MgTiO₃ (space group P4mm, No. 99), at 10 GPa by rigid-ion Morse (force field) (remark: doubtful: it relaxed to a cell whose proportions differ from the given one's by over 8%) -> V/N 10.8 Å³ per atom; vs experimental value: MgTiO3 (R-3) at ambient pressure: volume = 10.26 Å³/atom (diffraction)
anhydrite (CaSO₄) (space group Cmcm, No. 63) by GGA-PBEsol -> V/N 12.6 Å³ per atom; vs experimental value: volume = 12.73 Å³/atom (diffraction)
GaAl₇As₈ (space group P4̄m2, No. 115), +2% biaxial strain in the (001) plane by GFN1-xTB (tight binding) -> V/N 22.3 Å³ per atom
Pb₄C₃Ge (space group P3m1, No. 156) by rev-vdW-DF2 -> V/N 21.9 Å³ per atom
Mn₂IrPd (space group C2/m, No. 12), +2% biaxial strain in the (001) plane by GGA-PBEsol -> V/N 13.7 Å³ per atom
Ga₈Se₅S₃ (space group P3m1, No. 156) by PBE+D3(BJ) -> V/N 23.4 Å³ per atom
Ag₂ZnSnTe₄ (space group Fmm2, No. 42) by GGA-PBEsol -> V/N 31.2 Å³ per atom
Cr3SnO8 (space group C2/m), +2.25% biaxial strain in the (001) plane by DFT-LDA -> V/N 9.9 Å³ per atom
Al₈P₃NAs₄ (space group R3m, No. 160) by MACE-MPA-0 (machine-learned potential) -> V/N 20.3 Å³ per atom
CoWP (space group Pnma, No. 62) by GGA-PBE -> V/N 12.2 Å³ per atom
alpha-Ta, at 2 GPa by GGA-PBEsol -> V/N 17.5 Å³ per atom; vs experimental value: Ta (Im-3m) at ambient pressure: volume = 18.01 Å³/atom (diffraction)
Pb₅Se₂Te₃ (space group C2/m, No. 12) by MACE-MPA-0 (machine-learned potential) -> V/N 33.4 Å³ per atom
Ba2ZrSnO6 (space group Fm-3m) by PBEsol+U -> V/N 14.3 Å³ per atom
NbReS₂Se₂ (space group P6̄m2, No. 187) by DFT-LDA -> V/N 18.6 Å³ per atom
PtIrGe₂ (space group Pmc2₁, No. 26), -0.8% biaxial strain in the (001) plane by GGA-PBEsol -> V/N 15.6 Å³ per atom
VGe₂ (space group I4/mmm, No. 139), at 3 GPa by PET-OMAD-S (machine-learned potential) -> V/N 14.0 Å³ per atom
CuSn₃O₄ (space group P4mm, No. 99), at 3 GPa by GGA-PBE -> V/N 16.6 Å³ per atom
TiCoSi (space group Pnma, No. 62) by SevenNet-l3i5 (machine-learned potential) -> V/N 12.9 Å³ per atom
InGaO₃ (space group P6₃/mmc, No. 194), +1.6% biaxial strain in the (0001) plane by r²SCAN -> V/N 11.7 Å³ per atom; vs experimental value: unstrained InGaO3 (P63/mmc): volume = 11.42 Å³/atom (diffraction)
WSnO₄ (space group Cmmm, No. 65) by GGA-PBEsol -> V/N 12.0 Å³ per atom; vs experimental value: WSnO4 (Pnna): volume = 13.65 Å³/atom (diffraction)
KBiF₄ (space group R3̄m, No. 166) by r²SCAN -> V/N 17.1 Å³ per atom
MnFeCo₂Ni₄ (space group P4̄m2, No. 115) by PET-OMat-S (machine-learned potential) -> V/N 11.1 Å³ per atom
LiLa₂ZnIn₂ (space group P6̄m2, No. 187) by PET-OMat-S (machine-learned potential) -> V/N 26.6 Å³ per atom
Au₂PdInSn₄ (space group P2/m, No. 10), -0.75% biaxial strain in the (001) plane by SevenNet-l3i5 (machine-learned potential) -> V/N 24.4 Å³ per atom